DFT results

compound; space group; lab value; method; remark; net spin moment [μ_B/atom]
Cs₂AgAu; Cmcm; -; r²SCAN; -; 0.00
Pb2NiTeO6; C2/m; -; r²SCAN; -; 0.00
RbMn2PTe; I4mm; -; r²SCAN; -; 0.00
Hf₂Nb₃BC₄; Cmcm; -; r²SCAN; -; 0.00
K₃Sc(O₂)₃; P6₃/m; -; r²SCAN; -; 0.00
AgCr₂O₇; Cmcm; -; r²SCAN+U; -; 0.00
Ba₂CoWO₆; Fm-3m; saturation moment per atom 0.21 μB (in a saturating field, 1.6 K, pulsed-field magnetization); HSE06; -; 0.00
La₃BN₄; Cmc2₁; -; r²SCANh; -; 0.00
Re₂TcNi₂; Cmcm; -; r²SCAN+rVV10; the magnetic order is undecided; 0.11
LiCaSb; Pnma; -; PBE; -; 0.00
LiInSe2; R-3m; -; r²SCANh; -; 0.00
CrSnO4; I41md; -; r²SCAN+U; -; 0.33